Computed values

MgP2O6 (magnesium metaphosphate) in P-31m (lattice parameters set to MgAs2O6 values) was studied in vdW-DF2, where its calculated band-gap energy equals 2.50 eV.
Within PBEsol+SOC, GdAgOSe in P4/nmm ((001) plane strained biaxially by +3%) is found to have a max. atomic spin moment ms of 6.727 Bohr magnetons and a largest orbital moment magnitude on any atom of 0.027 Bohr magnetons.
Experiment gives VPt (P4/mmm) a volume of 14.08 Å³/atom (diffraction). Within r2SCAN, B19 VPt in Pmma is found to have a cell volume per atom of 14.1 A^3/atom.
TiNb6Ge in Amm2 was studied in SCAN+rVV10, where its density of states N(E) averaged over approximately EF ± 0.2 eV equals 1.032 states/eV per atom.
VSnPtSe6 in Cm (AFM, alternating (110) planes) was studied in rVV10, where its density of states N(E) averaged over approximately EF ± 0.4 eV equals 0.556 states/eV per atom, its max. atomic spin moment ms equals 1.325 Bohr magnetons and its energy relative to the ferromagnetically initialized configuration equals 40.13 meV per V atom.
Experiment gives Bi2Te3 (phase not stated) a refractive index of 9.2 (mean over infrared transmission region). Bi2Te3 (dibismuth tritelluride) in P2_1/m was studied in r2SCAN (remark: doubtful: two programs disagree under PBEsol), where its index of refraction n for 589 nm light equals 5.757.
FeAu5Ag2 in I4/mmm was studied in HSE06, where its density of states N(E) averaged over approximately EF ± 0.2 eV equals 0.244 states/eV per atom, its spin polarization P close to the Fermi level equals -0.39 % and its max. atomic spin moment ms equals 3.616 Bohr magnetons.
InAl5As5Sb in Cm was studied in PBEsol, where its cell volume per atom equals 24.7 A^3/atom.